First-principles data

At the DFT-LDA level, trigonal SrCa2Sb2 (space group No. 164) shows a heat of formation of -1.08 eV atom⁻¹.
According to r²SCAN, InAl2NP2 (space group P3m1) has a CBM effective mass of 0.13 m_e.
According to r²SCAN, trigonal ordered InP0.25As0.75 (space group No. 156) has a frequency of the lowest Γ-point optical mode (negative values denote imaginary frequencies) of 37.41 1/cm, an average κL at 300 K of 25.95 W/(m·K), a 300 K lattice thermal conductivity (LTC) transverse to the c axis of 26.65 W/(m·K) and an average lattice thermal conductivity of the isotopically pure crystal at 300 K of 25.99 W/(m·K).
According to HSE, tetragonal SiTe2 (silicon ditelluride) (space group No. 122) (uniaxially strained by -1.6% along [001]) has a calculated min. direct gap of 2.238 eV.
According to GGA-PBEsol, tetragonal Cr2Ru5Ir (space group No. 139) (remark: not the ground state; doubtful) has a bulk modulus B0 of 332 GPa.
According to r²SCAN, cubic stannous telluride has a V/N of 32.3 Å³ per atom. In experiments on SnTe (Fm-3m), the volume is 31.55 Å³/atom (diffraction).
According to HSE, tetragonal Pd3Au (space group No. 139) has a calculated band gap of 0.00 eV.
At the PET-OMat-S (machine-learned potential) level, tetragonal Sr2Na2NiO2Se2 (space group No. 139) shows a V/N of 19.6 Å³ per atom.